{"compound": "Al2CuSc", "space_group": "P4/mmm", "method": "DFT-LDA", "lowest optical phonon frequency at Γ (imaginary shown as negative) [cm-1]": 124.6}
{"compound": "Co2GdGe2", "space_group": "I4/mmm", "method": "LDA+U", "remark": "not the ground state", "theoretical E_gap [eV]": 0.00}
{"compound": "CuBiSe2", "space_group": "R3m", "method": "PBE0", "remark": "doubtful", "theoretical Eg (direct) [eV]": 1.289}
{"compound": "Ag2HfZn3", "space_group": "P4/mmm", "method": "HSE06 hybrid DFT", "theoretical E_gap [eV]": 0.00}
{"compound": "carborundum", "space_group": "Cm", "system": "at 3 GPa", "method": "DFT (PBEsol)", "lowest optical phonon frequency at Γ (imaginary shown as negative) [cm-1]": 230.2}
{"compound": "SnKFI2", "space_group": "P2_1/m", "system": "-1.5% biaxial strain in the (001) plane", "method": "SevenNet-l3i5+D3(BJ) (machine-learned potential)", "remark": "doubtful: it relaxed to a cell whose proportions differ from the given one's by over 8%", "volume [Å^3/atom]": 31.6}
{"compound": "SrIn5Pd2", "space_group": "Immm", "method": "r2SCAN+D3(BJ)", "E_f [eV/atom]": -0.56}
{"compound": "V4As2CN", "space_group": "P-3m1", "method": "r2SCAN+SOC", "E_f [eV/atom]": -0.75}
{"compound": "Al2Mg2S2Se3", "space_group": "P-3m1", "system": "-4.5% uniaxial strain along [1-100], other dimensions held", "method": "HSE06+D3", "remark": "without LO-TO splitting", "top zone-centre optical mode [cm-1]": 596}
{"compound": "SrCs2Cl4", "space_group": "I4/mmm", "method": "PBEsol+D3(BJ)", "conduction-band effective mass [m_e]": 0.42}
{"compound": "GaBrI2", "space_group": "P-1", "system": "at 4 GPa", "method": "r2SCANh", "theoretical Eg (direct) [eV]": 2.662}
{"compound": "CuSrSeF", "space_group": "P4/nmm", "system": "-1% uniaxial strain along [110]", "experimental value": "CuSrSeF (P4/nmm): band gap = 2.8 eV (film, UV-vis-NIR optical transmission)", "method": "r2SCAN meta-GGA", "theoretical E_gap [eV]": 1.76}